| formula | space group | system | method | remark | result | measured |
|---|---|---|---|---|---|---|
| SrSnN2 | I-42d | - | HSE06 hybrid DFT | - | calculated energy gap 2.18 eV | - |
| NO2Br | Pnma | - | r2SCAN+rVV10 | - | lattice energy 39.8 kJ/mol; lattice energy without dispersion correction 15.7 kJ/mol | - |
| intermetallic Sc2Al | P63/mmc | - | PBEsol, quasi-harmonic to first order | - | PBEsol coefficient of linear thermal expansion (CLTE) at room temperature, averaged over the three axes 11.0 ppm/K; linear thermal expansivity α averaged from 300 K to 1000 K using the PBEsol functional 11.7 ppm/K; Grüneisen γ (PBEsol, 300 K) 1.24; αV BT (300 K, PBEsol) 2.38 MPa/K | - |
| ErBr3 | R-3 | - | vdW-DF3-opt2 | 4f moments left out | magnetic moment 0.00 μ_B/atom | - |
| LiLaP2Se6 | R3 | gap: HSE06, wavelength: 589, thickness: 500 | r2SCAN+D4 with independent particles and HSE06's gap | - | high-frequency dielectric constant ε∞ in the independent-particle approximation 6.48 | - |
| YGdB4C4 | P4/m | - | r2SCAN meta-GGA | - | elastic shear modulus 131 GPa; Young's modulus 317 GPa | - |
| ZrCr4P2 (zirconium chromium phosphide) | P42/mnm | - | r2SCAN meta-GGA | - | calculated energy gap 0.00 eV | - |
| BiLuTeSeS | Pnma | - | a learned potential, which relaxed it where DFT didn't | - | average atomic volume at the MLIP-relaxed geometry 26.32 Å^3/atom; formation energy after relaxation with a machine-learned potential only -1.159 eV/atom; energy above hull after MLIP-only relaxation 111 meV/atom | - |
| L12 Fe3Al | Pm-3m | transition: Curie | PBE force theorem, mean field | - | MFA Curie temperature from force-theorem Jij 1755 K | - |
| BiClF8 | Cmcm | - | HSE06 hybrid DFT | - | calculated energy gap 4.23 eV | - |
| quadruple perovskite ThMn4Cu3O12 | - | - | r2SCAN meta-GGA | - | density 7.02 g/cm³; energy of cohesion 5.23 eV/atom; D(EF) 0.21 per eV per atom | - |
| Lu3O3(BO3) | Pnma | - | r2SCAN meta-GGA | - | formation energy from the elements -3.54 eV/atom | - |
| Rb2AgBiBr6 | Fm-3m | - | r2SCAN meta-GGA | - | formation energy from the elements -1.25 eV/atom | - |
| Co2Nb2GeSi | R3m | - | r2SCAN meta-GGA | - | magnetic moment 0.00 μ_B/atom | - |
| Ta2CCl2 | P-3m1 | - | r2SCAN+rVV10 | - | magnetic moment 0.00 μ_B/atom | - |
| intermetallic LaMgIn | P-62m | - | r2SCAN meta-GGA | - | density 5.36 g/cm³; formation energy with respect to competing phases -48 meV/atom; energy of cohesion 3.22 eV/atom; D(EF) 0.14 per eV per atom | - |
| K2PdF6 (potassium palladium fluoride) | P-3m1 | - | r2SCAN meta-GGA | - | B0 33 GPa | - |
| Eu2BeSi3 (europium beryllium silicide) | P6/mmm | - | r2SCAN meta-GGA | - | formation energy from the elements -0.58 eV/atom | - |
| colquiriite-type FeCaLiF6 | - | - | r2SCAN meta-GGA | the magnetic order is undecided | maximum magnetic moment on an individual atom 4.04 Bohr magnetons; magnetization 0.00 T; energy advantage of parallel spin alignment over the best alternative arrangement 0.0 meV per magnetic atom | - |
| SnCl2 (tin chloride) | Pmn21 | - | r2SCAN+rVV10 | - | cell volume per atom 28.5 Å^3/atom | SnCl2 (Pnma): volume = 26.49 Å³/atom (diffraction) |
| Zr2MnFe3 | P63/mmc | - | r2SCAN meta-GGA | - | maximum magnetic moment on an individual atom 3.05 Bohr magnetons; magnetization 0.93 T; magnitude of the spin polarization at the Fermi level 3 %; energy advantage of parallel spin alignment over the best alternative arrangement 57 meV per magnetic atom | - |
| K3NCl6 | C2/m | - | HSE06 hybrid DFT | - | calculated energy gap 3.80 eV | - |
| PbCl2-type CaCl2 | - | - | r2SCAN+rVV10 | - | formation energy from the elements -2.78 eV/atom | CaCl2 (Pnnm): formation enthalpy = -795.4 kJ/mol (298 K) |
| intermetallic Gd2Ru5Ga9 | I4/mmm | - | r2SCAN meta-GGA | - | formation energy from the elements -0.55 eV/atom | - |
| Lu3O4Cl | Cm | - | r2SCAN meta-GGA | - | density 8.71 g/cm³; formation energy with respect to competing phases 86 meV/atom; energy of cohesion 6.80 eV/atom | - |
| ZnScF5 | I41md | - | DFT (PBE) | - | cell volume per atom 15.6 Å^3/atom | - |
| ScB3O6 | P63/m | - | r2SCAN meta-GGA | - | calculated smallest direct gap 4.43 eV | - |
| S2N2 | P21/c | - | HSE06 hybrid DFT | - | calculated energy gap 3.57 eV | - |
| AgInBr2 (silver indium bromide) | Cmcm | - | HSEsol | - | cell volume per atom 30.7 Å^3/atom | - |
| RaAg2HgSb2 (radium silver mercury antimonide) | P21/m | element: Sb | r2SCAN+rVV10 | - | principal EFG component Vzz at Sb -38.70 10²¹ V/m²; EFG asymmetry parameter η at Sb 0.31; ¹²¹Sb quadrupole coupling constant 508.1 MHz; highest ¹²¹Sb NQR frequency 149.6 MHz | - |
| avogadrite (KBF4) | - | - | r2SCAN+rVV10 | - | magnetic moment 0.00 μ_B/atom | - |
| AlOF | R3m | - | r2SCAN+D4 | - | density 3.39 g/cm³; formation energy with respect to competing phases 105 meV/atom | - |